| formula | space group | case | theory | remark | result | experiment |
|---|---|---|---|---|---|---|
| BaSrMgBi₂ | Cmc2₁, #36 | at a temperature of 300 K | r2SCAN+rVV10 | - | κ_ph 1.6 W/m·K; isotopically pure lattice thermal conductivity 1.6 W/m·K; phonon thermal conductivity κ_ph in grains of size 100 nm 1.1 W/m·K; lattice thermal diffusivity α_L 1.5 mm²/s; ρc_v 1.09 MJ/(m³ K); C_v-weighted anharmonic phonon linewidth as % of frequency 1.5 | - |
| BaGa₂Te₄ | P4/nbm, #125 | at a temperature of 600 K | r2SCAN+rVV10 | - | κ_ph ∥ a 0.75 W/m·K; lattice thermal conductivity along [010] 0.75 W/m·K; κ_L along c 1.4 W/m·K | - |
| CoSc₂TiO₆ | R3, #146 | at a temperature of 300 K | r2SCAN+U | - | κ_ph ∥ a 8.2 W/m·K; lattice thermal conductivity along [010] 8.2 W/m·K; κ_L along c 8.1 W/m·K | - |
| Sr₃Mn₂O₇ | I4/mmm, #139 | at a temperature of 300 K | r2SCAN+U | - | κ_ph ∥ a 10 W/m·K; lattice thermal conductivity along [010] 10 W/m·K; κ_L along c 5.0 W/m·K | - |
| CuGaTeSe | R3m, #160 | at a temperature of 300 K | r2SCAN+rVV10 | metallic, and in good metals electrons carry most of the heat; the lattice part leaves out scattering by electrons, so may be too high | κ_ph ∥ a 6.4 W/m·K; lattice thermal conductivity along [010] 6.4 W/m·K; κ_L along c 6.9 W/m·K | - |
| Tb₄N₂Se₃ | C2/m, #12 | at a temperature of 300 K | r2SCAN meta-GGA | - | κ_ph ∥ a 4.0 W/m·K; lattice thermal conductivity along [010] 7.0 W/m·K; κ_L along c 4.4 W/m·K | - |
| Mg₂Co₃O₈ | P6₃mc, #186 | at a temperature of 300 K | r2SCAN+U | - | κ_ph 24 W/m·K; isotopically pure lattice thermal conductivity 24 W/m·K; phonon thermal conductivity κ_ph in grains of size 100 nm 12 W/m·K; lattice thermal diffusivity α_L 8.2 mm²/s; ρc_v 2.89 MJ/(m³ K); C_v-weighted anharmonic phonon linewidth as % of frequency 0.66 | - |
| O3-sodium cobalt oxide | - | at a temperature of 300 K | r2SCAN+U | - | κ_ph ∥ a 53 W/m·K; lattice thermal conductivity along [010] 53 W/m·K; κ_L along c 16 W/m·K | thermal conductivity 37 W/(m K) (in the basal plane, 300 K) |
| CaCrO4 | I41/amd | at 300 K | r2SCAN meta-GGA | - | κ_ph ∥ a 4.5 W/m·K; lattice thermal conductivity along [010] 4.5 W/m·K; κ_L along c 6.5 W/m·K | - |
| CsNdCdTe₃ | Cmcm, #63 | at a temperature of 300 K | r2SCAN+rVV10 | - | κ_ph 0.91 W/m·K; isotopically pure lattice thermal conductivity 0.92 W/m·K; phonon thermal conductivity κ_ph in grains of size 100 nm 0.74 W/m·K; lattice thermal diffusivity α_L 0.86 mm²/s; ρc_v 1.06 MJ/(m³ K); C_v-weighted anharmonic phonon linewidth as % of frequency 2.5 | - |
| rhombohedral yttrium oxide chloride | - | at a temperature of 300 K | r2SCAN+rVV10 | - | κ_ph ∥ a 19 W/m·K; lattice thermal conductivity along [010] 19 W/m·K; κ_L along c 1.7 W/m·K | - |
| BaSrSiS4 | P21/m | at 300 K | r2SCAN+rVV10 | - | κ_ph 0.69 W/m·K; isotopically pure lattice thermal conductivity 0.71 W/m·K; phonon thermal conductivity κ_ph in grains of size 100 nm 0.60 W/m·K; lattice thermal diffusivity α_L 0.48 mm²/s; ρc_v 1.45 MJ/(m³ K); C_v-weighted anharmonic phonon linewidth as % of frequency 7.1 | - |
| PrTeCl | P4/nmm, #129 | at a temperature of 300 K | r2SCAN+rVV10 | - | κ_ph 4.6 W/m·K; isotopically pure lattice thermal conductivity 4.7 W/m·K; phonon thermal conductivity κ_ph in grains of size 100 nm 3.6 W/m·K; lattice thermal diffusivity α_L 3.2 mm²/s; ρc_v 1.44 MJ/(m³ K); C_v-weighted anharmonic phonon linewidth as % of frequency 1.6 | - |
| AgTiF₆ | P-1, #2 | at a temperature of 300 K | r2SCAN meta-GGA | - | κ_ph ∥ a 2.1 W/m·K; lattice thermal conductivity along [010] 1.8 W/m·K; κ_L along c 2.1 W/m·K | - |
| Ca₂MgS₃ | P-3m1, #164 | at a temperature of 600 K | r2SCAN meta-GGA | - | κ_ph ∥ a 3.8 W/m·K; lattice thermal conductivity along [010] 3.8 W/m·K; κ_L along c 4.5 W/m·K | - |
| K₆InTe₄Cl | P6₃mc, #186 | at a temperature of 300 K | r2SCAN+rVV10 | - | κ_ph ∥ a 0.38 W/m·K; lattice thermal conductivity along [010] 0.38 W/m·K; κ_L along c 0.38 W/m·K | - |
| ThAgPO | P4/nmm, #129 | at a temperature of 300 K | r2SCAN meta-GGA | These force constants put the top of the spectrum at 499 cm⁻¹, where frozen waves give 563, so the fit is doubtful | κ_ph 5.8 W/m·K; isotopically pure lattice thermal conductivity 5.9 W/m·K; phonon thermal conductivity κ_ph in grains of size 100 nm 4.5 W/m·K; lattice thermal diffusivity α_L 2.7 mm²/s; ρc_v 2.14 MJ/(m³ K); C_v-weighted anharmonic phonon linewidth as % of frequency 2.2 | - |
| Cu₂Cr₃HfS₈ | Pmna, #53 | at a temperature of 600 K | r2SCAN meta-GGA | metallic, and in good metals electrons carry most of the heat; the lattice part leaves out scattering by electrons, so may be too high | κ_ph ∥ a 3.9 W/m·K; lattice thermal conductivity along [010] 3.3 W/m·K; κ_L along c 3.8 W/m·K | - |
| PbFCl-type gadolinium oxide chloride | - | at a temperature of 600 K | r2SCAN meta-GGA | - | κ_ph ∥ a 3.6 W/m·K; lattice thermal conductivity along [010] 3.6 W/m·K; κ_L along c 0.77 W/m·K | - |
| Li₄NCl | R-3m, #166 | at a temperature of 300 K | r2SCAN meta-GGA | - | κ_ph ∥ a 3.8 W/m·K; lattice thermal conductivity along [010] 3.8 W/m·K; κ_L along c 2.8 W/m·K | - |
| Na₂Cu₃Ge₄O₁₂ | P-1, #2 | at a temperature of 300 K | r2SCAN meta-GGA | - | κ_ph ∥ a 3.8 W/m·K; lattice thermal conductivity along [010] 2.3 W/m·K; κ_L along c 3.1 W/m·K | - |
| MnSe₂O₅ | Pbcn, #60 | at a temperature of 300 K | r2SCAN+U | - | κ_ph ∥ a 2.0 W/m·K; lattice thermal conductivity along [010] 1.4 W/m·K; κ_L along c 1.9 W/m·K | - |
| La₄SbTe₂Se | P2/m, #10 | at a temperature of 600 K | r2SCAN+rVV10 | metallic, and in good metals electrons carry most of the heat; the lattice part leaves out scattering by electrons, so may be too high | κ_ph ∥ a 6.8 W/m·K; lattice thermal conductivity along [010] 7.2 W/m·K; κ_L along c 6.8 W/m·K | - |
| Ba₇Br₂Cl₁₂ | P-6, #174 | at a temperature of 300 K | r2SCAN+rVV10 | - | κ_ph ∥ a 0.40 W/m·K; lattice thermal conductivity along [010] 0.40 W/m·K; κ_L along c 0.54 W/m·K | - |
| ZnIn₂CrO₆ | P1, #1 | at a temperature of 300 K | r2SCAN+U | - | κ_ph 5.2 W/m·K; isotopically pure lattice thermal conductivity 5.2 W/m·K; phonon thermal conductivity κ_ph in grains of size 100 nm 3.4 W/m·K; lattice thermal diffusivity α_L 1.8 mm²/s; ρc_v 2.87 MJ/(m³ K); C_v-weighted anharmonic phonon linewidth as % of frequency 2.5 | - |
| La2NiSnO6 | P21/c | at 600 K | r2SCAN+U | - | κ_ph 2.4 W/m·K; isotopically pure lattice thermal conductivity 2.4 W/m·K; phonon thermal conductivity κ_ph in grains of size 100 nm 2.0 W/m·K; lattice thermal diffusivity α_L 0.81 mm²/s; ρc_v 3.02 MJ/(m³ K); C_v-weighted anharmonic phonon linewidth as % of frequency 5.9 | - |
| tungsten(VI) oxytetrachloride (WOCl₄) | I4, #79 | at a temperature of 300 K | r2SCAN+rVV10 | - | κ_ph 2.0 W/m·K; isotopically pure lattice thermal conductivity 2.0 W/m·K; phonon thermal conductivity κ_ph in grains of size 100 nm 1.7 W/m·K; lattice thermal diffusivity α_L 1.3 mm²/s; ρc_v 1.56 MJ/(m³ K); C_v-weighted anharmonic phonon linewidth as % of frequency 3.6 | - |
| Hf₂Ru₃Sb₂ | R3m, #160 | at a temperature of 600 K | r2SCAN meta-GGA | - | κ_ph 5.0 W/m·K; isotopically pure lattice thermal conductivity 5.1 W/m·K; phonon thermal conductivity κ_ph in grains of size 100 nm 3.8 W/m·K; lattice thermal diffusivity α_L 2.2 mm²/s; ρc_v 2.26 MJ/(m³ K); C_v-weighted anharmonic phonon linewidth as % of frequency 1.0 | - |
| Mg₂VO₃ | Immm, #71 | at a temperature of 300 K | r2SCAN+U | - | κ_ph ∥ a 39 W/m·K; lattice thermal conductivity along [010] 35 W/m·K; κ_L along c 31 W/m·K | - |
| Sr₂Hf₃S₈ | C2/m, #12 | at a temperature of 300 K | r2SCAN+rVV10 | - | κ_ph ∥ a 3.0 W/m·K; lattice thermal conductivity along [010] 3.3 W/m·K; κ_L along c 4.3 W/m·K | - |
| CsGdS₂ | P6₃/mmc, #194 | at a temperature of 600 K | r2SCAN+rVV10 | - | κ_ph 1.8 W/m·K; isotopically pure lattice thermal conductivity 1.8 W/m·K; phonon thermal conductivity κ_ph in grains of size 100 nm 1.4 W/m·K; lattice thermal diffusivity α_L 1.3 mm²/s; ρc_v 1.40 MJ/(m³ K); C_v-weighted anharmonic phonon linewidth as % of frequency 3.7 | - |
| Zn₂P₂S₇ | C2, #5 | at a temperature of 600 K | r2SCAN meta-GGA | - | κ_ph ∥ a 2.7 W/m·K; lattice thermal conductivity along [010] 1.8 W/m·K; κ_L along c 2.3 W/m·K | - |